Computed values

Al4CN2O (space group I-42m)
functional: HSE12s
calculated energy gap: 3.09 eV

LiScPtSi (space group F-43m)
functional: r²SCAN
calculated energy gap: 1.37 eV

ordered YSi0.75Ge0.25 (space group Cm, #8)
functional: HSE
calculated energy gap: 0.00 eV

BaCaZnSe3 (barium calcium zinc selenide) (space group Cmcm, #63)
functional: DFT-LDA
calculated energy gap: 1.81 eV

ordered Mg0.5Zn0.5S (space group Pna21, #33), +1% biaxial strain parallel to (001), zero out-of-plane strain
functional: HSE
calculated energy gap: 3.90 eV

K2AgCuTe2 (potassium silver copper telluride) (space group P-6m2, #187)
functional: mBJ
calculated energy gap: 1.49 eV

titanium(III) sulfide (space group Immm, #71)
functional: PBEsol+DMFT
calculated energy gap: 0.00 eV

titanium arsenide (space group P-6m2, #187), (0001) plane strained biaxially by -3%
functional: TPSS
calculated energy gap: 0.00 eV
expt.: unstrained TiAs (P63/mmc): band gap 0 eV (metallic, no gap)

A15 V3Sn (space group Pm-3n), -1% uniaxial strain along [110]
functional: PBEsol+SOC
calculated energy gap: 0.00 eV
expt.: unstrained V3Sn (A15, Pm-3n): band gap 0 eV (a metal, no gap)

ordered KCaP0.5As0.5 (space group P4mm, #99)
functional: r²SCANh
calculated energy gap: 2.44 eV

ordered Al0.75Ga0.25N (space group P63mc, #186)
functional: HSE
calculated energy gap: 4.94 eV
expt.: Al0.75Ga0.25N (alloy, wurtzite, P63mc): band gap 5.25 eV (film, 300 K, deep-UV photoluminescence)

cubic zinc sulfide
functional: PBE0
calculated energy gap: 4.07 eV
expt.: band gap 3.6 eV (β, 0 K)

intermetallic WMo8 (space group I4/mmm, #139), +3.6% biaxial strain parallel to (100), zero out-of-plane strain
functional: HSE
calculated energy gap: 0.00 eV

CaH4S2Br2 (space group C2/m, #12)
functional: B3LYP
remark: doubtful: the step to a band edge, which was taken from another method's bands, may not hold here
calculated energy gap: 5.55 eV

inverse perovskite Sc3InN
functional: r²SCAN+rVV10
calculated energy gap: 0.00 eV

Rh5Ni (space group P4/mmm), +2% uniaxial strain along [001]
functional: r²SCAN-L
calculated energy gap: 0.00 eV

intermetallic TiCu3In2 (space group P4/mmm, #123)
functional: HSE12s
calculated energy gap: 0.00 eV

Ti2SnC (space group R3m)
functional: HSE
calculated energy gap: 0.00 eV

ordered In0.5Ga0.5S (space group R3m, #160), ε_[0001] = -0.5%, uniaxial
functional: r²SCAN+D3(BJ)
calculated energy gap: 1.50 eV

GeSi10C (space group P3m1, #156), -3% biaxial strain parallel to (0001), zero out-of-plane strain
functional: AM05
calculated energy gap: 0.00 eV

Hf3TiO8 (space group C2/m)
functional: GW (G0W0 from r²SCAN)
calculated energy gap: 4.35 eV

ordered Ba0.75Sr0.25O2 (space group Immm, #71)
functional: r²SCAN+D3(BJ)
calculated energy gap: 2.88 eV

Ag2ZnSiS4 (space group I-4, #82)
functional: HISS
calculated energy gap: 3.43 eV
expt.: Ag2ZnSiS4 (monoclinic, Pc): band gap 3.28 eV (direct)

SrCa5P3At3 (space group Cm, #8), at a pressure of 6 GPa
functional: HSE
calculated energy gap: 2.10 eV